Simulation summary

| crystal | space group | case | method | calculated bandgap [eV] | lab value |
|---|---|---|---|---|---|
| t-hafnium(IV) oxide | - | -1% (110) biaxial strain | PBE | 4.66 | unstrained HfO2 (amorphous): band gap = 5.7 eV (electron energy loss spectroscopy) |
| trigonal ordered Cd0.5Zn0.5S0.5Se0.5 | P3m1, #156 | - | LDA | 0.32 | Cd0.5Zn0.5S0.5Se0.5 (wurtzite, P63mc): band gap = 2.43 eV (film, 300 K, optical transmission) |
| Cd2MnO4 | Fmmm | at 2.5 GPa | LDA | 0.00 | - |
| trigonal InGaAl4N6 | P3m1, #156 | +2.4% (11-20) biaxial strain | HSE06@PBE | 2.25 | - |
| orthorhombic ordered Zr0.5Ti0.5TaSi2 | Pmmm, #47 | external pressure of 3 GPa | revPBE | 0.00 | - |
| trigonal ordered InTe0.25Se0.25S0.5 | P3m1, #156 | -3% (0001) biaxial strain | HSE03 | 0.59 | - |
| rhombohedral Li8GeO6 | R-3, #148 | same cell size and shape as Li8SnO6 | HSE06@PBE | 5.25 | - |
| orthorhombic PbZrO3 (lead(II) zirconate) | Amm2, #38 | under biaxial strain of +3% in the (100) plane, other dimensions fixed | HSE06@PBE | 3.68 | - |
| hexagonal PdNiP | P-62m, #189 | - | PBE | 0.00 | - |
| orthorhombic SnO (tin(II) oxide) | Cmc2_1, #36 | external pressure of 2 GPa | HSE06@PBE | 1.75 | SnO (P4/nmm) at ambient pressure: band gap = 0.7 eV (indirect, optical absorption) |
| LaCuOS | P4/nmm | - | HSE06 | 2.93 | band gap = 3.1 eV (ZrCuSiAs type, direct) |
| tetragonal NaSr2SiI | P4mm, #99 | -1% axial strain in the [001] direction | r2SCAN | 0.15 | - |
| hexagonal YFe2 | P6_3/mmc, #194 | ferromagnetic | WC | 0.00 | - |
| tetragonal MgSnO2 | P4mm, #99 | external pressure of 6 GPa | PBE+D3 | 0.73 | - |
| tetragonal Au2ZnSnS4 | I-42m, #121 | same cell size and shape as Au2ZnSnSe4 | r2SCAN | 0.00 | - |
| PbAl2HfO6 | R32 | - | HSE06 | 3.49 | - |